First-principles data

DFT (r2SCAN) run on zircon-type yttrium arsenate in I4_1/amd finished: lattice thermal conductivity along the most conductive direction at 300 K (BTE, r2SCAN) = 17.96 W m-1 K-1
DFT (PBEsol) run on quaternary Heusler MnCoNiSn in F-43m finished: average phonon-limited current spin polarization = 90 %, maximum spin polarization of the phonon-limited current over all directions = 90 %, magnitude of the mean phonon-limited current spin polarization = 90 %, phonon-limited resistivity along the most conductive direction at 300 K = 8.50 μΩ·cm
DFT (r2SCAN) run on CaCu2O2 in Pnma finished: bulk modulus B_0 = 88 GPa
hybrid DFT (HSE06) run on monoclinic aluminum niobate in C2/m finished: computed minimum direct band gap = 5.47 eV, density ρ = 4.36 g cm⁻³, signed distance to the hull of all other phases (positive above) = -31 meV per atom
DFT (r2SCAN) run on L12 Ag3In finished: atomic volume = 18.4 Å^3/atom; vs lab value: volume = 17.79 Å³/atom (diffraction)
DFT (r2SCAN) run on ScRu2P2 in I4/mmm finished: formation energy from the elements = -1.04 eV per atom
DFT (r2SCAN) run on zinc thiogallate in P-42m finished: shear modulus = 35 GPa, E = 87 GPa
r2SCAN+rVV10 run on Cs2Sn2O3 in Pnma finished: atomic volume = 26.2 Å^3/atom; vs lab value: volume = 26.63 Å³/atom (diffraction)